First-principles data

1. CuSrGe (space group #194): r2SCAN meta-GGA middle principal plasma frequency normalised by the highest 1
2. Hf₂GaSr₂N₅ (space group #156): r²SCAN with spin-orbit coupling r2SCAN spin splitting at the valence band maximum 0.000 meV, valence-band-edge Rashba constant calculated with r²SCAN 0.00 eV Å, spin splitting at the bottom of the conduction band with the r2SCAN meta-GGA 1 meV, r2SCAN Rashba coefficient αR at the CBM 0.09 eV Å, fraction of the CBM spin texture along a single axis (r2SCAN) 97 %
3. lead fluoroberyllate (space group #88): DD-r²SCANH with spin-orbit coupling smallest vertical gap relative to the band gap Eg, both from DD-r2SCANH 0.08 eV
4. La3GaN (space group Pm-3m): DFT (PBEsol) total magnetic moment per atom 0.00 μB per atom
5. AlNaS₂ (space group #140): r²SCAN+rVV10 total magnetic moment per atom 0.00 μB per atom
6. Ir₃ThLa₂C₃ (space group #47): r2SCAN meta-GGA formation energy per atom -0.56 eV atom⁻¹
7. K2MoO4 (space group C2/m): r2SCAN meta-GGA ρ_calc 3.12 g/cm³, energy above the convex hull of competing phases -135 meV/atom, cohesion energy 4.95 eV atom⁻¹ [experiment: density 3.105 g/cm³ (monoclinic, X-ray powder diffraction)]
8. Ag₄Mg₂Ca (space group #139): DFT (PBEsol) resistivity ρ at 300 K 7.8 μΩ·cm
9. TcMgB₄ (space group #47): r2SCAN meta-GGA (remark: the magnetic order is undecided) largest local moment 0.37 μ_B, magnetic polarization J 0.10 T, modulus of the electron spin polarization P(EF) 37 %, ferromagnetic stabilization energy relative to the lowest competing magnetic order -1 meV per magnetic atom
10. InSbTe (space group #156), wavelength: 532, thickness: 10: PBE, for the best-conducting or the mean polarisation first plasmon energy Ep (best-conducting or mean polarisation) 5.32 eV
11. SmTeBr (space group Pnma): r²SCAN, at 300 K with vibrations mean atomic volume at room temperature (r²SCAN, lattice vibrations included) 28.97 Å^3/atom
12. Sc2CSb (space group P63/mmc): r2SCAN meta-GGA formation energy per atom -0.87 eV atom⁻¹
13. Na3SBr (space group R3c): DFT (PBEsol) minimum principal piezoelectric strain coefficient for a field along the polar axis -4.4 pC/N, highest e31,f of a substrate-clamped film 0.16 C m⁻², maximum energy harvesting figure of merit e31,f²/ε 0.3 GPa
14. Na3Sm2(BO3)3 (space group Ama2): r2SCAN meta-GGA maximum electromechanical coupling coefficient k_t² 4.3 %, highest longitudinal piezoelectric charge constant 13.3 pC/N, piezoelectric coefficient e33 along the direction of its maximum 1.03 C m⁻², highest e31,f of a substrate-clamped film 1.18 C m⁻², g33,max 80.8 mV m/N, maximum energy harvesting figure of merit e31,f²/ε 8.8 GPa
15. CaTaVO6 (space group Cm): r²SCAN+rVV10 calculated energy gap 2.79 eV
16. Sr₂P₂F₁₃Cl (space group #5): r2SCAN meta-GGA total magnetic moment per atom 0.00 μB per atom
17. nickel monosilicide (space group #59): DFT (PBEsol) ω_log 21.2 meV, electron–phonon coupling constant times mean square phonon energy 166 meV²
18. PbSe (space group Cmcm): rev-vdW-DF2 formation energy per atom -0.52 eV atom⁻¹ [experiment: PbSe (cubic, Fm-3m): formation enthalpy -100 kJ/mol, or -0.5182 eV/atom (298 K)]
19. NbNaSiO₅ (space group #9): r2SCAN meta-GGA r2SCAN high-frequency relative permittivity 3.69
20. ThLi₂As₂ (space group #164): HSE06+D3, of the electrons alone, at long wavelengths birefringence 0.482, n 3.187
21. Hg₂PbI₆ (space group #1): optB86b-vdW energy gain from the polar distortion -2.2 meV/atom, barrier height ΔE for switching the polarization from +P to −P 9.4 meV/atom
22. NaCl-type chromium monotelluride: r2SCAN meta-GGA volume 23.6 Å^3/atom [experiment: CrTe (P63/mmc): volume 21.31 Å³/atom (diffraction)]
23. Ga₂Ra₃N₄ (space group #52): r2SCAN meta-GGA total magnetic moment per atom 0.00 μB per atom
24. calcium bromide chloride (space group #61): r²SCAN+rVV10 total magnetic moment per atom 0.00 μB per atom
25. RhBaSi₃ (space group #107): r²SCAN, from the optical spectrum ωp,intra 4.09 eV
26. GeNH (space group #215): r²SCAN+D4 formation energy per atom -0.03 eV atom⁻¹
27. TaMoN (space group P4/nmm): r2SCAN meta-GGA calculated energy gap 0.00 eV
28. ScTiN (space group Imma): r2SCAN meta-GGA ρ_calc 4.14 g/cm³, cohesion energy 5.89 eV atom⁻¹, DOS at EF 0.589 per eV per atom
29. GaMgBa (space group #62): r2SCAN meta-GGA rms Fermi velocity 3.03 10⁵ m/s, middle plasma frequency divided by the lowest 1.2
30. Th₂AsS (space group #194): r2SCAN meta-GGA phonon contribution to the resistivity at room temperature along the best-conducting axis 21.16 μΩ·cm, ratio of the largest to the smallest principal resistivity 4.54, phonon-limited resistivity at 77 K from the Ziman formula (r2SCAN) 5.65 μΩ·cm, r2SCAN phonon-limited TCR at room temperature 0.35 % per K, electron transport lifetime τtr at room temperature (Drude model, r2SCAN) 11.3 fs, Drude plasma frequency calculated with r2SCAN 3.88 eV
31. potassium dichloroiodate (space group #194), gap: HSE06, wavelength: 589, thickness: 500: DFT (PBE) calculated EP at the smallest direct gap 0.00 eV
32. Tl₃AuPd₂ (space group #65): r²SCAN+rVV10 total magnetic moment per atom 0.00 μB per atom